Simulation summary

[PET-OMat-S+D3(BJ) (machine-learned potential)] YSc2N3 (space group P-3m1), -1% [0001] uniaxial strain: mean atomic volume = 12.2 Å³ per atom
[DFT (r2SCAN)] Cu3NbTe2S2 (space group Cmm2), with the lattice vectors of Cu3NbSe2S2: ⟨dNN⟩ = 2.366 angstrom, ⟨dNN⟩ (Te site, 4-fold coordination) = 2.589 angstrom
[GLLB-SC] Ba3SrO4 (space group Pm-3m): reciprocal of the direction-averaged inverse hole effective mass = 1.066 mₑ
[SevenNet-0 (machine-learned potential)] MgSn3 (space group Cmmm): bulk modulus B0 = 41 GPa
[DFT (PBE)] lithium niobite (LiNbO2) (space group P3m1): DOS within ~0.4 eV of EF = 0.266 states/eV per atom, energy difference ΔE with respect to the P63/mmc ordered configuration = 262.6 meV atom⁻¹
[DFT (PBE)] rutile hafnium oxide, +3.6% [100] uniaxial strain: mean atomic volume = 12.6 Å³ per atom; vs experiment: unstrained HfO2 (P21/c): volume 11.53 Å³/atom (diffraction)
[PET-OMAD-S (machine-learned potential)] TiCoGa5 (space group P4/mmm): mean atomic volume = 14.8 Å³ per atom
[DFT (PBE)] DyFe4Ni5Au2 (space group P4/mbm): cell length a = 8.145 angstrom, cell parameter along the c axis = 4.939 angstrom
[DFT (PBE)] NaAgSe (space group P4/nmm), (001)-plane biaxial strain: +1.5% (remark: doubtful: the pseudopotential, basis or grid may have caused an error): minimum optical phonon frequency ω_min at the Γ point (imaginary modes negative) = 58.31 1/cm
[DFT (r2SCAN)] Ga3AsP2O12 (space group C2), (100)-plane biaxial strain: +0.8% (remark: without LO-TO splitting): top zone-centre optical mode = 1184 1/cm
[DFT (PBEsol)] CrMnSb2 (space group Pnnm): formation energy per atom = 0.07 eV per atom
[DFT (PBE)] Co4B3 (space group C2/c), (100)-plane biaxial strain: +1.5%: DOS within ~0.4 eV of EF = 0.944 states/eV per atom, degree of spin polarisation around EF = -25.45 %, largest atomic spin magnetic moment = 0.343 μ_B, strain-induced change in total energy = 4.591 meV atom⁻¹, mean in-plane stress (negative in compression) = 5.845 GPa
[DFT (PBE)] AlVRe2 (space group F-43m), -1.5% uniaxial strain along [001] (remark: doubtful: it includes the strain energy of another functional's geometry): strain-induced change in total energy = 2.503 meV atom⁻¹
[DFT (LDA)] α-gallium phosphate, at 8 GPa (remark: without LO-TO splitting): top zone-centre optical mode = 1177 1/cm
[DFT (PBEsol)] In2Ga2AlP5 (space group R3m), (0001) plane strained biaxially by -3.6%, remaining dimensions unchanged: reciprocal of the direction-averaged inverse hole effective mass = 0.283 mₑ, strain-induced change in total energy = 36.38 meV atom⁻¹, mean in-plane stress (negative in compression) = -7.751 GPa
[PBE+U] NaRhVO4 (space group Pnma): cell length a = 9.302 angstrom, b-axis lattice constant = 2.999 angstrom, cell parameter along the c axis = 10.73 angstrom